Simulation summary

- silver carbonate (space group #194): mBJ CBM effective mass 0.61 m₀
- InAlO₃ (space group #161), -1.6% (0001) biaxial strain: DFT-PBEsol lattice constant a 5.068 Å, c lattice constant 13.50 Å, ρ 6.298 g/cm3, mean nearest-neighbor separation 1.919 Å, min. In–1NN distance 2.087 Å, longest In bond length in the first coordination shell 2.271 Å
- K3TaNb2O9 (space group Cmmm), +1% uniaxial strain along [010]: PET-OMat-S+D3(BJ) (machine-learned potential) V/N 13.1 Å³/atom
- w-aluminum nitride, keeping the GaN lattice: r²SCAN+D3(BJ) (remark: without LO-TO splitting) highest-frequency Γ mode without LO–TO splitting 678 cm^-1; vs lab value: AlN (F-43m): highest zone-centre phonon 646 cm⁻¹ (film, infrared spectroscopic ellipsometry)
- CSi7 (space group Amm2), +2.4% biaxial strain in the (100) plane: DFT-r2SCAN density of states N(E) averaged over approximately EF ± 0.2 eV 0.056 states/eV per atom, ⟨σ∥⟩ (tension positive) 5.823 GPa
- PbP (space group P4/mmm): optB88-vdW V/N 26.3 Å³/atom
- Al₅Mo (space group #182): DFT-PBEsol density of states N(E) averaged over approximately EF ± 0.4 eV 0.199 states/eV per atom
- GaInSeTe (space group #164), +1% (0001) biaxial strain: MACE-MPA-0+D3(BJ) (machine-learned potential) (remark: without LO-TO splitting) highest-frequency Γ mode without LO–TO splitting 247 cm^-1